DFT results

Mo2Nb2C3 (#160), 4/4 SL by r2SCAN => density of states within about 0.4 eV of the Fermi level 0.395 states/eV per atom
cubic CaTiO3 (Pm-3m) by PET-OMat-S (machine-learned potential) => volume 12 Å³/atom; vs experiment: CaTiO3 (Pnma): volume 11.18 Å³/atom (diffraction)
Ag2Cd2InGa (Pm) by HSEsol => density of states within about 0.4 eV of the Fermi level 0.232 states/eV per atom
NbMoC2 (P63/mmc) by r2SCAN => formation energy -0.1 eV/atom
TiRbKCl5 (#47), 1/1 SL by r2SCAN => mean distance from K to its 10 nearest neighbours 3.453 Å
ordered Hf1.5Ti1.5Au (#51), 2/2 SL by r2SCAN => volume 19 Å³/atom
InNaSe2 (#166) by PBE0 => calculated band gap 2.6 eV
ordered Hf0.5Zr0.5B2 (#191), 1/1 SL by optB88-vdW => volume 10 Å³/atom
TaYN2 (#194) by MACE-MPA-0 (machine-learned potential) => formation energy -1.5 eV/atom
Ag2V (#12) by PBEsol+DMFT => calculated band gap 0.0 eV
Bi2InCu2Ag (#115) by r2SCAN => reflectance at 589 nm 72.35 %, refractive index at 589 nm 2.037, extinction coefficient at 589 nm 4.499, refractive index at 193 nm 0.821, extinction coefficient at 193 nm 1.880
CrB-type nickel monoboride by PBEsol => elastic Debye temperature 674.8 K
BiTaTi (#129) by MS-PBEl (remark: doubtful: it includes the strain energy of another functional's geometry) => formation energy 0.1 eV/atom
Hf3N (#167) by WC => density of states within about 0.4 eV of the Fermi level 0.665 states/eV per atom
VNbZr2C2N2 (#10), 2/2 SL by SevenNet-0 (machine-learned potential) => formation energy -0.9 eV/atom
In2RhLa (#63) by vdW-DF-cx (remark: doubtful: it includes the strain energy of another functional's geometry) => formation energy -0.6 eV/atom
Ru2V5Ta5 (#47), 1/1 SL by r²SCAN+SOC => density of states within about 0.4 eV of the Fermi level 0.927 states/eV per atom
TaVIr2 (P4/mmm), 4 + 4 superlattice by PBEsol => volume 15 Å³/atom
GaAlCuCo2Ti (#26), 2/2 SL by PET-OMat-S (machine-learned potential) => shear modulus (Hill average) 44.85 GPa, Young's modulus (Hill average) 121.6 GPa, Poisson's ratio (Hill average) 0.356, longitudinal speed of sound in a polycrystal 5.331 km/s, transverse speed of sound in a polycrystal 2.523 km/s, elastic Debye temperature 361.3 K
ordered Cd0.5Hg0.5S (#166) by SCAN+rVV10 => calculated band gap 0.0 eV
AlCsAsH (#156) by HLE16 => mean electronic relative permittivity 5.158, long-wavelength refractive index (mean over directions) 2.271, birefringence (extraordinary less ordinary index) -0.414
Al2Cu2Co (#44) by PBEsol => calculated band gap 0.0 eV
ordered KTa0.5Nb0.5O3 (#160), 1/1 SL by r2SCAN (remark: doubtful: two programs disagree under PBEsol) => reflectance at 589 nm 16.59 %, refractive index at 193 nm 1.053, extinction coefficient at 193 nm 1.469; vs experiment: KTa0.5Nb0.5O3 (alloy): refractive index 2.275 (film, at 488 nm)
ZrSnS2Se2 (Cm) by HISS+SOC (remark: doubtful) => calculated band gap 0.6 eV